{"compound": "MgGeN2", "space_group": "P3m1", "system": "(11-20) surface, 9.6 Å film", "method": "vdW-DF-C09", "ionization potential [eV]": 4.7}
{"compound": "SnO2", "space_group": "I-42d", "system": "(110) surface, 6.2 Å film", "lab value": "SnO2 (rutile, P42/mnm): ionisation energy = 8.5 eV", "method": "DFT (r2SCAN)", "ionization potential [eV]": 8.1}
{"compound": "(1 0 0) bronze-phase O2Ti surface", "system": "5.8 Å film", "lab value": "O2Ti (phase not stated): ionisation energy = 7.3 eV", "method": "PBEsol+U", "ionization potential [eV]": 7.8}
{"compound": "(11-20) lonsdaleite Si surface", "system": "9.6 Å film, hydrogen-capped", "method": "DFT (PBEsol)", "ionization potential [eV]": 4.7}